AsLaPd [P63/mmc], germanium atom occupying an arsenic lattice site, 1 out of 8; PBEsol (remark: doubtful: the average over energy may be far from the value at the Fermi level itself, and can even change the other way); near-Fermi-level density of states (DOS, window half-width ≈ 0.4 eV): 0.273 states/eV per atom
CaFe4La3O12 [Pm], neutral oxygen vacancy (site 1 of 8), 40-atom supercell, referenced to the pure elements; PBEsol (remark: doubtful); formation enthalpy: 3.42 eV
Al2Hf6Pt [P-62m], neutral hafnium vacancy (12-fold site), 27 atoms/cell; r2SCAN; near-Fermi-level density of states (DOS, window half-width ≈ 0.4 eV): 0.811 states/eV per atom
Cu5Ni2Pt (100) [I4/mmm], 3.6 Å thick film; HISS (remark: doubtful: it includes the strain energy of another functional's geometry); surface energy σ: 1.14 J/m^2
C2SiTi3 MAX phase; SG4; near-Fermi-level density of states (DOS, window half-width ≈ 0.4 eV): 0.304 states/eV per atom
Nb3Se8W [Cm], isolated sheet, 1L nanosheet; HSE06+D3(BJ); WF: 5.62 eV
CoS4Zr2 [Cm]; PBEsol; separation of the closest pair of atoms: 2.123 Å
ClNU (100) [P4/nmm], 15.3 Å thick film; PBEsol+SOC; surface energy σ: 1.02 J/m^2
Mg2PRu2 (100) [P4/mbm], 9.0 Å thick film; HSEsol (remark: doubtful: it includes the strain energy of another functional's geometry); surface energy σ: 2.08 J/m^2
Ba5O15Ta4 [P-3m1]; evGW0@r2SCAN; theoretical maximum gap around the Fermi energy: 5.038 eV; theoretical E_LUMO − E_HOMO: 5.038 eV; vs experiment: band gap 3.98 eV (powder, UV-vis diffuse reflectance)
GaAl3PSb3 [R3m], (11-20) surface, 8.5 Å film; HSE06; electron affinity (EA): 3.92 eV
As3In4P [Pmn21]; r2SCAN+D3(BJ)-ATM+SOC (remark: doubtful: it includes the strain energy of another functional's geometry); heat of formation: -0.37 eV/atom
karrooite (MgO5Ti2) [Cmcm], ruthenium atom occupying a titanium lattice site, 1 out of 12; DD-RSH-CAM; theoretical maximum gap around the Fermi energy: 4.196 eV; theoretical E_LUMO − E_HOMO: 4.196 eV; total magnetic moment per cell: 2 Bohr magnetons; maximum local spin moment: 1.317 Bohr magnetons; vs experiment: undoped MgO5Ti2 (Cmcm): band gap 3.6 eV (298 K)
HfTi2VSe8 [P2/m]; HSE06+D3(BJ); magnetization M: 0.12 Bohr magnetons per atom
BeZn4Se3Te2 [Imm2]; PBEsol; transverse acoustic velocity v_T in polycrystalline form: 2.321 km/s; Debye temperature Θ_D from the average sound velocity: 269.9 K
Al2Mo5Ti [P-4m2], neutral aluminum antisite on the titanium site, 32-atom supercell, referenced to the pure elements; r2SCAN+SOC (remark: doubtful: it includes the strain energy of another functional's geometry); formation enthalpy: 1.02 eV
AuIn8Y2 [Cmmm], lanthanum atom occupying an yttrium lattice site, 1 out of 6; PBEsol; energy of substitution: -0.28 eV
Mn2AgAl3 [P4/mmm], (101) surface, 10.7 Å film; r2SCAN; surface energy σ: 1.50 J/m^2
BGa4In2P7 [Cm], neutral phosphorus vacancy (site 5 of 7), 28-atom supercell, referenced to the pure elements; HSE06 (remark: doubtful: it includes the strain energy of another functional's geometry); formation enthalpy: 1.97 eV
Fe2O6PbSn (010) [Pmn21], 11.0 Å thick film; HSE06 (remark: not the ground state; doubtful); IP: 5.47 eV
SrFeRhAs2 [I-4m2], (100) surface, 7.9 Å film; PBEsol (remark: doubtful); near-Fermi-level density of states (DOS, window half-width ≈ 0.2 eV): 0.516 states/eV per atom; spin polarisation in the vicinity of the Fermi level: -0.32 %; maximum local spin moment: 2.001 Bohr magnetons
AsIn2P (100) [Pmn21], 10.6 Å thick film; PBEsol; IP: 5.01 eV
MgYZn4 [P6/mmm], neutral yttrium vacancy, 36-atom supercell, referenced to the pure elements; LDA (remark: doubtful: it includes the strain energy of another functional's geometry); formation enthalpy: 3.48 eV
Ge4Mo2Si2W (110) [Fmm2], 8.0 Å thick film; r2SCAN; WF: 4.75 eV
O3Sr2Zn [Immm], neutral oxygen vacancy (next to 2 Zn), 30-atom supercell, referenced to the pure elements; r2SCAN; formation enthalpy: 4.67 eV
Au2GaSb (110) [I-42d], 8.0 Å thick film; rMS-RPBEl (remark: doubtful: it includes the strain energy of another functional's geometry); surface energy σ: 0.38 J/m^2
Y2NiZn, (110) film, about 10 Å thick, with Cu for the outermost Y; r2SCAN; WF: 4.07 eV
CrAlF6 [R-3], neutral Cu interstitial, 32-atom cell, from the pure elements; optB88-vdW (remark: doubtful: it includes the strain energy of another functional's geometry); formation enthalpy: 2.96 eV
BaGaLiP2 (100) [C2/m], 10.8 Å thick film; HSE12 (remark: doubtful: it includes the strain energy of another functional's geometry); surface energy σ: 0.91 J/m^2
In2SeTe [R-3m]; r2SCAN; atomic volume: 27.7 Å3/atom
Mo2Se7TeV2 [Cm], neutral vanadium self-interstitial, 24-atom supercell, referenced to the pure elements; vdW-DF2 (remark: doubtful: it includes the strain energy of another functional's geometry); formation enthalpy: 1.12 eV
Al2Co3GaIn [C2/m]; SevenNet-l3i5 (machine-learned potential); B_0: 147 GPa